Simulation summary

r2SCAN+rVV10 gives a freestanding sheet of ordered GeSe<sub>0.5</sub>Te<sub>0.5</sub> (biaxial strain ε<sub>∥</sub> = +6%) a computed min. direct gap of 1.169 eV.
PET-OMat-S (machine-learned potential) predicts that cubic ordered BaHf<sub>0.5</sub>Zr<sub>0.5</sub>O<sub>3</sub> (space group Fm-3m, No. 225) (-1% (001) biaxial strain) has a cell volume per atom of 14.8 Å³/atom.
r2SCAN meta-GGA gives cubic K<sub>2</sub>SiF<sub>6</sub> (uniaxial strain ε = +1.5% along [111]) a low-frequency dielectric constant of 5.1.
PBE+D3 gives a freestanding sheet of ordered Ge<sub>0.25</sub>Sn<sub>0.75</sub>O (remark: doubtful) a conduction band minimum below the vacuum level of 2.48 eV.
PBE0@PBE gives monoclinic ordered Ga<sub>0.4</sub>Al<sub>0.6</sub>P<sub>0.6</sub>As<sub>0.4</sub> (space group Cm, No. 8) (-3% (100) biaxial strain) a computed electronic band gap of 2.40 eV.
r2SCAN meta-GGA gives B2 ZrRu (space group Pm-3m) (+2.4% biaxial strain in the (001) plane, other dimensions held) (remark: without LO-TO splitting) a highest-frequency Γ mode without LO–TO splitting of 168 1/cm.
GGA-PBEsol gives trigonal ordered Ga<sub>0.5</sub>Al<sub>0.5</sub>As (space group P3m1, No. 156) a directional harmonic mean hole mass ⟨1/m<sub>h</sub>*⟩⁻¹ of 0.151 m0.
DFT-LDA gives ε-Ag<sub>3</sub>Sn (space group Pmmn, No. 59) (uniaxial strain ε = -0.8% along [001]) a density of states within about 0.2 eV of the Fermi energy of 0.263 states/eV per atom, an energy relative to the unstrained structure of 0.190 meV/atom and a uniaxial stress σ (positive in tension) of -0.573 GPa.
r2SCAN meta-GGA predicts that rhombohedral ordered Hf<sub>0.5</sub>Ti<sub>0.5</sub>O<sub>2</sub> (space group R-3m, No. 166) has an E<sub>f</sub> of -3.45 eV/atom. Experiment gives HfTiO4 (orthorhombic alpha-PbO2 type, disordered, Pbcn) a formation enthalpy of -2034 kJ/mol, or -3.513 eV/atom (powder, 298 K, oxide-melt solution calorimetry with tabulated oxide enthalpies).
GGA-PBEsol predicts that trigonal GaAl<sub>2</sub>As<sub>3</sub> (space group P3m1, No. 156) (remark: doubtful) has a low-frequency dielectric constant of 12.8.
GGA-PBE predicts that a sheet of HfNI has an ionization potential of 5.09 eV.
GGA-PBEsol gives monoclinic ordered InTe<sub>0.25</sub>Se<sub>0.25</sub>S<sub>0.5</sub> (space group Pm, No. 6) (-2.25% (001) biaxial strain) a length of lattice vector a of 4.498 angstrom, a b of 4.019 angstrom, a lattice parameter c of 11.10 angstrom, a ρ of 6.042 g/cc, a mean distance to the closest neighbouring atom of 2.608 angstrom and a shortest Te–X distance (X in the first shell) of 2.824 angstrom.